First-principles data

| crystal | symmetry | theory | volume [Å³/atom] | experiment |
|---|---|---|---|---|
| C5H4 | Cm | rev-vdW-DF2 | 8.4 | - |
| BaTiAs2 | I-4m2 | r2SCAN | 27.8 | - |
| Al2TeS5 | P-1 | r2SCAN+rVV10 | 23.8 | - |
| CrBe3 | Pm-3m | r2SCAN | 8.7 | - |
| Nb4MnC4 | I4/m | r2SCAN | 12.2 | - |
| gamma-calcium orthosilicate | - | r2SCAN | 13.7 | volume = 13.72 Å³/atom (diffraction) |
| ZrB3 | R-3m | r2SCAN | 9.3 | - |
| TiCr2Ir3 | Cmcm | r2SCAN | 14.1 | - |
| Na6Li6Hf4Ti3S18 | P-1 | r2SCAN | 19.1 | - |
| Mg3Fe4Pd6ZnAl6 | P4/mmm | r2SCAN | 14.0 | - |
| ReMn | Pmc2_1 | r2SCAN | 14.2 | - |
| Cr2InAs3 | P2_12_12 | r2SCAN+rVV10 | 20.3 | - |
| PtTiF7 | P-1 | r2SCAN+rVV10 | 13.4 | - |
| PdGeSb2S6 | C2/m | r2SCAN+rVV10 | 23.2 | - |
| AuSnF3 | P2_1/m | r2SCAN+rVV10 | 15.0 | - |
| CoPtGa2Te6 | P-3m1 | r2SCAN+rVV10 | 26.4 | - |